First-principles data

MoPtSi (I4mm), in the unit cell of MoGeSi by PBEsol -> mean distance to the closest neighbouring atom 2.594 Å, ⟨d_NN⟩ (Pt site, 10-fold coordination) 2.664 Å
cubic lead hafnate, 3 GPa by LDA -> computed lowest direct band-gap energy E_dir 2.357 eV [observed: PbHfO3 (perovskite, Pbam) at ambient pressure: band gap 3.4 eV (optical measurement)]
TlCl (Fm-3m) by PET-MAD-S 1.6 (machine-learned potential) -> atomic volume 33.4 Å^3/atom [observed: TlCl (Pm-3m): volume 29.68 Å³/atom (diffraction)]
Ba₂HfPbO₆ (P4/mmm) by HSE06 -> computed E_g 2.95 eV
VPtS₄ (P2/m) by LDA (remark: doubtful: it includes the strain energy of another functional's geometry) -> formation enthalpy -0.66 eV/atom
face-centered cubic cobalt, +1.5% [111] uniaxial strain by PBE -> atomic volume 11.0 Å^3/atom [observed: unstrained Co (Fm-3m): volume 11.13 Å³/atom (diffraction)]
ordered In₀.₇₅Al₀.₂₅ (P4/mmm) by PBEsol -> density ρ 6.600 g/cm^3, mean distance to the closest neighbouring atom 3.116 Å, a 3.273 Å, c-axis lattice parameter 8.721 Å, ⟨d_NN⟩ (Al site, 12-fold coordination) 3.133 Å
InGaSbI (P3m1) by rev-vdW-DF2 -> density of states within about 0.2 eV of the Fermi energy 0.367 states/eV per atom
GdFe₂Ga₉ (P6/mmm) by PBE+U -> formation enthalpy -0.22 eV/atom
Sr2ZnTeO6 (C2/m), +1.5% biaxial strain in the (001) plane, other dimensions held by PBEsol -> conduction-band effective mass 0.38 m₀
Pt4GeSi (P-6m2) by MACE-MPA-0 (machine-learned potential) (remark: without LO-TO splitting) -> highest-frequency Γ mode without LO–TO splitting 252 1/cm
VTaO₄ (Cmmm), 20 GPa by MACE-MPA-0 (machine-learned potential) -> atomic volume 10.6 Å^3/atom
MoSSe (P-6m2) by rev-vdW-DF2 -> hole effective mass (harmonic mean over directions) 0.850 m₀
Bi3Te2Se (P-3m1), on the lattice of Bi3Te2S by PBE+D3(BJ) -> VRH shear modulus G 26.53 GPa, VRH Young's modulus 67.35 GPa, single-crystal elastic constant C11 88.26 GPa, single-crystal elastic constant C12 25.84 GPa, single-crystal elastic constant C13 37.21 GPa, single-crystal elastic constant C33 62.93 GPa
Mn₂FeNi (P4/mmm), -1.5% equibiaxial strain in (100) by MEAM (force field) -> atomic volume 12.0 Å^3/atom
zinc-blende germanium carbide, -1.5% equibiaxial strain in (110) by PBEsol -> min. optical phonon freq. at Γ (imag. as negative) 669.2 1/cm, relative permittivity ε_r (electronic contribution, averaged over directions) 7.806, directionally averaged long-wavelength refractive index 2.794